SCAN+rVV10 run on Nb6Ti7Li2O30 (#143), ε_[1-100] = -1.5%, uniaxial (remark: doubtful) finished: me* = 2.29 m0
DFT (r2SCAN) run on ordered CdAl1.5Ga0.5Se4 (#5) finished: harmonic average of the effective mass of holes over crystal directions = 0.486 m0
DFT-LDA run on In3Ca (#221) finished: formation enthalpy = -0.40 eV atom⁻¹
DFT (r2SCAN) run on Co4Sc5Sb (#123) finished: net spin moment = 0.15 Bohr magnetons per atom
revTPSS run on ordered Ge0.8Si0.2C (#8) (remark: doubtful: it includes the strain energy of another functional's geometry) finished: formation enthalpy = 0.49 eV atom⁻¹
DFT-LDA run on BiInAuNi3 (#187), constrained to the Ni3CuInBi lattice finished: density of states within about 0.2 eV of the Fermi energy = 0.459 states/eV per atom
rVV10 run on BaMn2Ge2 (I4/mmm), spins alternating (001) planes finished: density of states within about 0.4 eV of the Fermi energy = 0.609 states/eV per atom, maximum local spin moment = 2.219 μB; vs experimental value: BaMn2Ge2 (I4/mmm): ordered moment = 3.6 μB (for Mn, 2 K, neutron diffraction)
DFT (r2SCAN) run on ordered Sr0.25Ca1.75Ni (#1), +4.5% (100) biaxial strain finished: volume per atom = 31.7 Å³ per atom